| Compound | Space group | Case | Functional | Remark | Result | measured |
|---|---|---|---|---|---|---|
| Ba3NbFe2O9 | P-3m1 | neutral Ba vacancy (site 1 of 2), 30-atom cell | LDA | - | total magnetization of the cell 14.94 μB; maximum site-projected spin moment 2.951 μB | - |
| triclinic Cd$_4$FeOTe$_3$Se | P1 | - | r²SCAN | - | enthalpy of formation -0.55 eV per atom | - |
| tetragonal MgCo$_2$P$_2$ | I4/mmm | Pd at the Co position, 1 in every 10 substituted | HSE06 | - | energy of substitution 0.28 eV | - |
| trigonal Ba$_5$V$_5$O$_{14}$ | P$\bar{3}$m1 | - | BEEF-vdW | doubtful | enthalpy of formation -2.77 eV per atom | - |
| orthorhombic MgSc$_2$In(110) | Pmmm | 5.2 Å thick film | vdW-DF-cx | doubtful: it includes the strain energy of another functional's geometry | surface energy 1.34 J/m2 | - |
| tetragonal CoIn$_2$(101) | I4/mcm | 4.2 Å thick film | TASK | - | electron affinity (EA) 3.62 eV | - |
| trigonal InSiTe$_3$ | P$\bar{3}$1m | Ta at the In position, 1 in every 6 substituted | TASK | - | computed widest band gap in the vicinity of the Fermi level 0.583 eV; computed gap between the highest occupied and lowest unoccupied levels 0.000 eV | - |
| tetragonal SrPdZnSn$_2$(100) | P4/nmm | 6.8 Å thick film | GGA-PBEsol | - | workfunction 3.91 eV | - |
| tetragonal zinc gallium selenide | P$\bar{4}$2m | As at the Se position, 1 in every 16 substituted | evGW0@r2SCAN | - | computed widest band gap in the vicinity of the Fermi level 1.199 eV; computed gap between the highest occupied and lowest unoccupied levels 1.199 eV | undoped ZnGa2Se4 (defective stannite, I-42m): band gap 2.32 eV (single crystal, 298 K, optical absorption) |
| monoclinic ordered GaTe$_{0.5}$S$_{0.5}$ | C2/m | atomically thin sheet, layer number N = 1 | HISS | - | computed E$_g$ (direct) 2.495 eV; directional harmonic mean hole mass ⟨1/m$_h$*⟩⁻¹ 0.216 m₀ | - |
| cubic Laves phase NbCo$_2$ | - | Zr at the Co position, 6.25% Zr doping | r²SCAN | - | unit-cell parameter a 6.769 Å; average distance from the impurity site to the 6 nearest atoms 2.453 Å; change in cell volume per atom 4.299 % | - |
| cubic SrPd$_4$Ag | F$\bar{4}$3m | Zr at the Sr position, 1 in every 4 substituted | PBEsol+DMFT | - | largest screened d-shell local moment in the paramagnetic phase 0.047 μB; largest unscreened (instantaneous) d-shell local moment 0.631 μB | - |
| hexagonal Nb$_4$B$_2$SnAs | P$\bar{6}$m2 | - | LDA | - | density of states within about 0.4 eV of the Fermi energy 0.362 states/eV per atom | - |
| orthorhombic ordered In$_{0.5}$Al$_{0.5}$BN$_2$ | Pmm2 | neutral Al vacancy, relative to the pure elements, supercell of 32 atoms | r²SCAN | - | formation enthalpy 5.66 eV | - |
| tetragonal TaVMn$_2$Ir$_2$Al$_2$ | P$\bar{4}$m2 | neutral Al on the Mn site, relative to the pure elements, supercell of 32 atoms | GGA-PBEsol | - | formation enthalpy 1.08 eV | - |
| La$_2$Rh$_2$Bi | - | film, in (100) orientation,, thickness: approx. 8 Å, indexing: ordered cell, substitution: Ce for outermost La | GGA-PBEsol | - | height difference Δz between the highest and lowest atoms 6.154 Å | - |
| orthorhombic ordered CdS$_{0.6}$Se$_{0.2}$Te$_{0.2}$(100) | Imm2 | 8.5 Å thick film | HSE06 | - | electron affinity (EA) 3.95 eV | - |
| Nb6Mo5Ge | C2/m | W substituting for Mo (site 3 of 3), 1 in 10 | r2SCAN+rVV10+SOC | - | density of states within about 0.4 eV of the Fermi energy 0.582 states/eV per atom | - |
| rhombohedral MgSc$_2$Au$_4$Al | R$\bar{3}$m | - | HSE06 | - | density of states within about 0.4 eV of the Fermi energy 0.373 states/eV per atom | - |
| monoclinic NiAl$_2$(100) | C2/m | 19.3 Å thick film | LDA | doubtful: it includes the strain energy of another functional's geometry | surface energy 1.38 J/m2 | - |
| NiAuSn6 | R-3 | (10-10) surface, 9.2 Å film | GGA-PBEsol | - | surface energy 0.54 J/m2 | - |
| hexagonal ordered W$_{0.5}$Mo$_{0.5}$SSe | P$\bar{6}$m2 | - | B3LYP | - | computed widest band gap in the vicinity of the Fermi level 1.463 eV; computed gap between the highest occupied and lowest unoccupied levels 1.463 eV | W0.5Mo0.5SSe (alloy, P63/mmc): optical gap 1.74 eV (nanostructure, UV-Vis absorbance) |
| orthorhombic SrPd$_2$SnAs | Cmme | - | HSE06 | - | density of states within about 0.4 eV of the Fermi energy 0.381 states/eV per atom | - |
| monoclinic BaSr$_2$Fe$_2$Si$_4$O$_{14}$ | C2 | - | MACE-MPA-0 (machine-learned potential) | - | Debye temperature from elastic wave velocities 496.9 K | - |